Simulation summary

optB88-vdW gives CaPb2Ti3O9 (P4mm) an average electron effective mass of 0.74 mₑ. PBE+D3(BJ) gives monoclinic ScB7N8 (Cm, monoclinic) (+1% [010] uniaxial strain) an average volume per atom of 9.5 A^3/atom. GGA-PBEsol predicts that orthorhombic AlNi2As (Pmn2_1, orthorhombic) has a calculated energy band gap of 0.00 eV. vdW-DF-cx gives trigonal WTaS2Se2 (P3m1, trigonal) ((0001) plane strained biaxially by -0.8%) a N(E) within ~0.2 eV of EF of 0.432 states/eV per atom. PET-OMat-S (machine-learned potential) predicts that fcc elemental iron (Fm-3m, cubic) (remark: not the ground state) has a G_Hill of 99.36 GPa, an aggregate Young's modulus Y (VRH) of 227.0 GPa, a structural energy difference ΔE relative to the hcp phase of 41.81 meV/atom, a polycrystalline Poisson's ratio ν (Hill average) of 0.142, a polycrystalline longitudinal elastic wave velocity vl of 5.152 km s⁻¹ and a polycrystalline transverse sound velocity of 3.327 km s⁻¹. In experiments on it, the Young's modulus is 120 GPa (austenite (fcc), 1185 K, dynamic technique). In experiments on Fe (Im-3m), the Poisson's ratio is 0.29 (Armco iron) and the longitudinal speed of sound is 5.94 km/s (polycrystal). In experiments on Fe (phase not stated), the transverse speed of sound is 3240 m/s (polycrystal, 293 K, isotropic, unbounded solid). In experiments on Fe (α, Im-3m), the shear modulus is 80 GPa (298 K). MACE-MPA-0 (machine-learned potential) gives monoclinic ZnNiSSe (Cm, monoclinic) a G_Hill of 21.17 GPa, an aggregate Young's modulus Y (VRH) of 56.97 GPa, a highest Γ-point phonon frequency of the simulation cell of 281.5 cm^-1, a polycrystalline Poisson's ratio ν (Hill average) of 0.345, a polycrystalline longitudinal elastic wave velocity vl of 4.255 km s⁻¹ and a polycrystalline transverse sound velocity of 2.068 km s⁻¹. r²SCAN gives orthorhombic Hg3Pb3STe5 (Pmmm, orthorhombic) (lattice parameters set to Pb3Sn3STe5 values) (remark: doubtful) a N(E) within ~0.4 eV of EF of 0.331 states/eV per atom. GGA-PBE predicts that hexagonal ZnHgS2 (P6_3mc, hexagonal) (+0.75% [1-100] uniaxial strain) has a mh* (harmonic average over directions) of 0.156 mₑ, a ΔE vs. the undeformed cell of 0.209 meV/atom and a σ_uniaxial (tensile > 0) of 0.428 GPa. PET-OMAD-S (machine-learned potential) gives Heusler SnFe2Ti (Fm-3m, cubic) ((001) plane strained biaxially by -1%) a lowest optical-branch frequency at the BZ center (negative for an imaginary mode) of 225.9 cm^-1. SevenNet-0 (machine-learned potential) predicts that tetragonal Zr3HfSe8 (I-42m, tetragonal) has an average volume per atom of 23.8 A^3/atom. GGA-PBE predicts that orthorhombic CdLi2SiO4 (C222_1, orthorhombic) (+1.5% [001] uniaxial strain) has an average electron effective mass of 0.48 mₑ. revPBE predicts that Heusler SnNi2Cu has a N(E) within ~0.2 eV of EF of 0.599 states/eV per atom and an avg. Fermi velocity vF of 5.714 10⁵ m/s. GGA-PBE gives alpha-quartz silicon(IV) oxide (at 1.5 gigapascals) (remark: without LO-TO splitting) a highest Γ-point phonon frequency of 1123 cm^-1. In the lab, SiO2 (P3221) at ambient pressure shows a highest zone-centre phonon of 1157 cm⁻¹ (1.5 K, infrared reflectivity fit). r²SCAN gives tetragonal CdSnS2 (P4/mmm, tetragonal) (+2% [100] uniaxial strain) (remark: without LO-TO splitting) a highest Γ-point phonon frequency of 193 cm^-1. GGA-PBE gives tetragonal indium monobismuthide (P4/nmm, tetragonal) (+1.5% (001) biaxial strain, out-of-plane dimension fixed) a N(E) within ~0.2 eV of EF of 0.309 states/eV per atom. r²SCAN gives hexagonal In2Tl (P6/mmm, hexagonal) (remark: doubtful: differences from other cells or methods may come from unequal k-meshes, smearings or other settings; without LO-TO splitting) a highest Γ-point phonon frequency of 102 cm^-1.